Computed values

| compound | space group | case | method | volume [Å³ per atom] | experimental value |
|---|---|---|---|---|---|
| C54 titanium digermanide | Fddd | uniaxially strained by -0.5% along [001] | DFT (r2SCAN) | 15.8 | unstrained TiGe2 (Fddd): volume = 15.97 Å³/atom (diffraction) |
| HfNb3S8 | C2/m | - | DFT-LDA | 18.2 | - |